Calculated properties

Calculations on Si substituting for As in tetragonal Mn2As (P4/nmm) (1 in 8) with DFT (r2SCAN) yield a density of states within about 0.4 eV of the Fermi level of 0.596 states/eV per atom, a spin polarisation near the Fermi level of -7.87 %, a net spin moment of the cell of 57.43 μB and a largest spin moment on one atom of 3.959 μB.
Calculations on Ag4Cu4ZnCd3 (Pmm2) with DFT (PBEsol) yield a density of states within about 0.4 eV of the Fermi level of 0.342 states/eV per atom.
With hybrid DFT (HSE06), we obtain for Sn2Ge3SeTe4 (Cm) a calculated smallest direct gap of 0.505 eV.
Calculations on ScInAlGaO6 (R3) with MACE-MPA-0 (machine-learned potential) yield a bulk modulus of 183 GPa.
Calculations on a 2D slab of TiZr3Te4P2 with DFT (PBE) yield a calculated band gap of 0.00 eV.
With DFT (PBE), we obtain for AlAgTe2 (I-42d) a volume of 31.4 Å³/atom. Experimentally, it has a volume of 29.31 Å³/atom (diffraction).
Calculations on the dhcp Al(0001) surface (P63/mmc) (7.0-Å-thick slab) with PW91 (remark: doubtful) yield a density of states within about 0.2 eV of the Fermi level of 0.314 states/eV per atom.
Calculations on SnCs4TeS3 (R3m) with DFT (PBEsol) yield an electron effective mass of 0.51 m_e.
Calculations on N on the O site (N_O) (2-fold site) in Au2O3 (Fdd2) (doped with 8.33% nitrogen) with DFT (PBE) yield a lattice constant a of 10.64 Å, a lattice constant b of 12.99 Å, a lattice constant c of 4.052 Å, a mean distance from the doped site to its 2 nearest neighbours of 1.961 Å and a change in volume per atom of 0.744 %.
With DFT (PBEsol), we obtain for the CuAgHf4(100) surface (C2/m) (17.0-Å-thick slab) a mean distance to the nearest neighbour of 2.837 Å, a distance between the film's outermost nuclei of 14.87 Å and a shortest distance between two atoms of 2.756 Å.
Calculations on Se on the I site (Se_I) (2-fold site) in a sheet of TeI (1 out of 16) with HSE03 yield a largest spin moment on one atom of 0.130 μB.
With DFT (PBEsol), we obtain for Ag substituting for Li in LiHg3 (P63/mmc) (under +1.2% of biaxial strain in the (0001) plane, 1 in 6) a density of states within about 0.4 eV of the Fermi level of 0.276 states/eV per atom.
Calculations on In on the Co site (In_Co) in CoFeC2O6 (R-3) (1 out of 4) with PBE+U (remark: doubtful) yield a density of states within about 0.4 eV of the Fermi level of 0.161 states/eV per atom and a spin polarisation near the Fermi level of -94.92 %.
With DFT (PBEsol), we obtain for ordered GeS0.5Se0.5 (Cm) a calculated band gap of 0.24 eV. Experiment gives GeS0.5Se0.5 (alloy, Pnma) a band gap of 1.38 eV (polarised absorption and photoreflectance).
With LDA+U, we obtain for a 2D slab of pyrochroite H2MnO2 (1L) (remark: not the ground state) a cleavage energy of 0.93 J/m2.
With vdW-DF-C09, we obtain for a sheet of TaMo3Se8 (Cm) (2 layers) a work function of 5.53 eV.
With DFT (PBEsol), we obtain for Rh2SbSe8 (P-1) a volume of 21.0 Å³/atom.
Calculations on a neutral Ge vacancy (V_Ge) (site 2 of 3) in a sheet of GeP (36-atom simulation cell) with HSEsol (remark: doubtful: the step to a band edge, which was taken from another method's bands, may not hold here) yield an electron affinity of 5.42 eV.
With DFT (r2SCAN), we obtain for TiHfPb2O6 (P4/mmm) a calculated band gap of 2.75 eV.
Calculations on a neutral Se vacancy (V_Se) (6-fold site) in a sheet of Sb2Se2Te (-1.5% in-plane biaxial strain, 35-atom supercell) with DFT (PBE) yield a height between the outermost atoms of 7.288 Å, a mean outward shift of the defect site's first shell of neighbours of -0.087 Å and a largest shift of a host atom of 0.297 Å.
Calculations on the Ni4MoTi(110) surface (C2/m) (10.1-Å-thick slab) with DFT (r2SCAN) (remark: doubtful: it includes the strain energy of another functional's geometry) yield a surface energy of 2.79 J/m2.
Calculations on the zinc-blende CdS(110) surface (18.8-Å-thick slab) with DFT (PBE) yield a surface energy of 0.36 J/m2.
Calculations on a neutral Si-on-Sn antisite defect (Si_Sn) in ordered Sn0.2Si0.8C (P3m1) (40-atom cell, μi = μi(pure element)) with DFT (PBE) yield a formation energy of -3.16 eV.
Calculations on ZnLiAg2 (P4/mmm) with DFT-LDA yield a calculated band gap of 0.00 eV.
Calculations on the (100) surface of ZrO2 (Pca21) (8.0 Å film) with DFT (PBE) yield an electron affinity of 3.39 eV. In the lab, ZrO2 (phase not stated) shows an electron affinity of 2.4 eV.
With DFT (r2SCAN), we obtain for KRb2AsCl3F3 (Fmm2) a formation energy of -2.16 eV/atom.
With DFT-LDA, we obtain for Al8Co3 (C2/m) a shortest distance between two atoms of 2.475 Å.
With RPBE, we obtain for a (0001)-cut slab of In2O3 (thickness ≈ 10 Å) an ionization potential of 6.23 eV.
Calculations on a (11-20)-cut slab of FeCo (t ≈ 9 Å, outermost Fe atoms replaced with Mn) with r²SCAN+rVV10 (remark: doubtful: the cells may differ in a second way, such as a distortion that only some of them made, so their differences needn't come from the stated change) yield a work function of 3.90 eV.
Calculations on a neutral Mg vacancy (V_Mg) (site 1 of 3) in ZnCdMg6O8 (P4/mmm) (32-atom cell, μi = μi(pure element)) with MACE-MPA-0+D3(BJ) (machine-learned potential) yield a formation energy of 5.80 eV.
With hybrid DFT (HSE06), we obtain for a sheet of MoWS4 an ionization potential of 6.19 eV.
Calculations on the (100) surface of GaAl2SbAs2 (I-4m2) (6.3 Å film) with RPBE yield an electron affinity of 4.62 eV.